Calculated properties

| formula | space group | case | experiment | theory | remark | result |
|---|---|---|---|---|---|---|
| WSSe | No. 6 | 2D sheet, N = 4 layers | - | PBE+D3(BJ) | doubtful | valence band maximum below the vacuum level 4.29 eV |
| rutile titanium(IV) oxide | No. 136 | (100) face, 6.9 Å slab | TiO2 (rutile, P42/mnm): electron affinity = 3.9 eV (approximate) | optB86b-vdW | - | E_vac − E_CBM 5.83 eV |
| CuIr | No. 123 | (110) face, 3.8 Å slab | - | PBEsol | - | D(E) averaged from about 0.2 eV below to about 0.2 eV above EF 2.621 states/eV per atom |
| antifluorite disodium telluride | - | (111) face, 4.1 Å slab | - | PBE0@PBE | - | calculated direct band gap 3.731 eV |
| dimanganese arsenide | - | (100) slab, ~7 Å thick, outermost Mn replaced by Cu | - | PBE | - | D(E) averaged from about 0.2 eV below to about 0.2 eV above EF 0.669 states/eV per atom; spin polarization ratio near the Fermi energy 11.05 %; maximum atom-resolved spin moment 3.160 Bohr magnetons |
| InAl4P3As2 | R3m | - | - | PET-OMat-S (machine-learned potential) | - | Hill-averaged shear modulus GH 39.86 GPa; E_VRH 100.7 GPa; Poisson's ratio (Hill) 0.263; Vickers hardness HV from an empirical formula 6.018 GPa; aggregate compressional wave velocity VP 6.070 km/s; polycrystalline shear wave velocity 3.441 km/s |
| Sn3SiGe4 | R3 | - | - | r2SCAN | - | D(E) averaged from about 0.4 eV below to about 0.4 eV above EF 0.275 states/eV per atom; enthalpy of mixing ΔH_mix from the R3 end members Sn3Ge5 and Sn3Si5 -7.744 meV atom⁻¹ |
| HfNbAl6 | C2/m | Ge substituting for Al (next to 8 Al, 3 Hf and 1 Nb), 1 in 18 | - | PET-OMat-S (machine-learned potential) | - | energy of substitution 0.26 eV |
| ReLiSrBaO6 | No. 216 | - | - | PBE | - | V/N 13.2 A^3/atom |
| HfTiO4 | Pmma | (100) surface, 5.8 Å film | - | PET-OMat-S+D3(BJ) (machine-learned potential) | - | surface energy per unit area 1.11 J/m^2 |
| GST225 | No. 8 | (010) face, 6.0 Å slab | - | LAK | doubtful: it includes the strain energy of another functional's geometry | surface energy per unit area 0.07 J/m^2 |
| GeSi3 | No. 156 | (11-20) face, d_slab = 3.8 Å, hydrogen termination | - | LDA | - | E_vac − E_CBM 2.92 eV |
| Ta4BC | No. 97 | - | - | optB88-vdW | - | D(E) averaged from about 0.4 eV below to about 0.4 eV above EF 0.440 states/eV per atom |
| Ni3Co2Fe3 | No. 6 | - | - | EAM (force field) | - | B0 149 GPa |
| MnP-type PdGe | Pnma | (010) surface, 5.4 Å film | - | PBEsol | - | work function 4.50 eV |
| VGaC2 | No. 186 | - | - | PET-MAD-S 1.6 (machine-learned potential) | - | B0 163 GPa |
| Ga3InN4 | No. 8 | (010) face, 6.5 Å slab | Ga3InN4 (alloy, P63mc): band gap = 2.55 eV (film, 105 nm, 295 K, optical transmission) | HSE06@PBE | - | calculated direct band gap 2.349 eV |
| MoW2S9 | No. 65 | - | - | PBEsol | - | D(E) averaged from about 0.4 eV below to about 0.4 eV above EF 0.568 states/eV per atom |
| Nb3Zr | No. 65 | - | - | MACE-MPA-0 (machine-learned potential) | - | enthalpy of formation 0.04 eV atom⁻¹ |
| SnGe3Si8 | No. 156 | neutral germanium vacancy defect (VGe) (site 2 of 3), cell size N_atoms = 36 | - | PBEsol | doubtful | M_tot per cell 0.191 Bohr magnetons; maximum atom-resolved spin moment 0.015 Bohr magnetons |
| ilmenite nickel titanium trioxide | - | - | ordered moment = 2.2 μB (trigonal, for Ni, 4.2 K) | vdW-DF-cx+U | not the ground state | maximum atom-resolved spin moment 1.737 Bohr magnetons |
| indium monoarsenide | - | (110) slab, ~9 Å thick, outermost As replaced by Sb | - | PBEsol | - | average nearest-neighbor distance ⟨dNN⟩ 2.651 Å; thickness between the outermost atoms 7.533 Å; dNN between a substituted site and the rest of the film 2.763 Å |
| CoMnB2 | No. 31 | (100) face, 7.6 Å slab | - | PBE | - | surface energy per unit area 2.94 J/m^2 |
| silicon(IV) sulfide | No. 137 | - | SiS2 (I-42d): volume = 21.34 Å³/atom (diffraction) | PET-OMat-S+D3(BJ) (machine-learned potential) | - | V/N 20.4 A^3/atom |